Computed values

Crystal & Space group & Theory & Result & experiment \\
\hline
Mn8PoO16 & P-1 & r2SCAN+U & electrons per atom (filled shells, Mn 3d) 4.8; band centre from the Fermi level (filled shells, Mn 3d) -5.20 eV; electrons per atom (filled shells, Po 6p) 2.6; band centre from the Fermi level (filled shells, Po 6p) -2.44 eV; electrons per atom (filled shells, O 2p) 4.9; band centre from the Fermi level (filled shells, O 2p) -4.57 eV & - \\
AgIn5Te8 & C2 & HSE & computed band gap 0.9 eV & AgIn5Te8 (alloy, I-42m): band gap = 0.99 eV (UV-vis absorption) \\